Computed values

Crystal; Symmetry; System; Method; Remark; Result; measured
intermetallic MnCo₂Al₂Ga₂; F222, orthorhombic; -; PET-OMat-S (machine-learned potential); -; E_form -0.34 eV per atom; -
LiLa₂RuO₆ (lithium lanthanum ruthenium oxide); P2₁/c, monoclinic; -1% strain applied along the [100] axis; GGA-PBEsol; -; "largest on-site spin moment 1.858 Bohr magnetons; E_strained − E_unstrained 0.502 meV per atom; σ (uniaxial, tension positive) -1.295 GPa"; unstrained LiLa2RuO6 (P21/c): ordered moment = 2.2 μB (powder, for Ru, neutron diffraction)
SrFeBi₂O₆ (strontium iron bismuth oxide); R3, rhombohedral; +3% strain applied along the [0001] axis; B1WC; -; largest on-site spin moment 4.084 Bohr magnetons; -
Sc₂S₂Se; R3̄m, rhombohedral; -; SCAN+rVV10; -; me* 0.85 m_e; -
intermetallic AgCuIn; P6̄m2, hexagonal; -; PET-MAD-S 1.6 (machine-learned potential); -; volume per atom 17.1 A^3/atom; -
intermetallic Nb₅Cr; Cmmm, orthorhombic; -; r²SCAN; -; first-shell Nb bond distance (max.) 3.444 Å; -
Rb3KCu2Sb2; Pm; -; DD-PBE0; -; theoretical VBM–CBM gap 1.83 eV; -
intermetallic CoNiAgAl₃; I4/mmm, tetragonal; I4/mmm ordering, 100% unlike pairs; PET-OMat-S (machine-learned potential); -; E_form -0.42 eV per atom; -
rhombohedral CuLaO₃; -; biaxially strained by +0.5% in the (0001) plane; r²SCAN; -; "cell length a 5.521 Å; lattice parameter c 13.12 Å; density 7.208 g cm⁻³; mean NN distance 2.058 Å; minimum distance from La to its nearest neighbors 2.473 Å; first-shell La bond distance (max.) 2.720 Å"; unstrained CuLaO3 (R-3c): a = 5.499, c = 13.217 Å (diffraction)
ordered In₀.₆Al₀.₄As₀.₄Sb₀.₆; Cm, monoclinic; -; r²SCAN; -; "cell length a 14.57 Å; b-axis lattice constant 4.389 Å; lattice parameter c 10.78 Å; density 5.062 g cm⁻³; mean NN distance 2.609 Å; ∠(a, c) of the conventional cell 119.6 degrees"; -
Pb₃ZnTe₄ (lead zinc telluride); P4̄3m, cubic; -; GGA-PBEsol; -; volume per atom 41.0 A^3/atom; -
ZrNbCoSi2; I-4m2; -; WC; -; theoretical VBM–CBM gap 0.00 eV; -
FeCSi; C2/m; -; GGA-PBEsol; not the ground state; average distance from the C site to its first coordination shell 1.472 Å; -
V₃C (vanadium carbide); Cmcm, orthorhombic; -; r²SCAN; -; E_form -0.43 eV per atom; -
intermetallic BaCo₂Ga₂; I4/mmm, tetragonal; -; PBEsol+DMFT; -; theoretical VBM–CBM gap 0.00 eV; -
MnGe₄Se₅; I4, tetragonal; -; N12; not the ground state; volume per atom 21.6 A^3/atom; -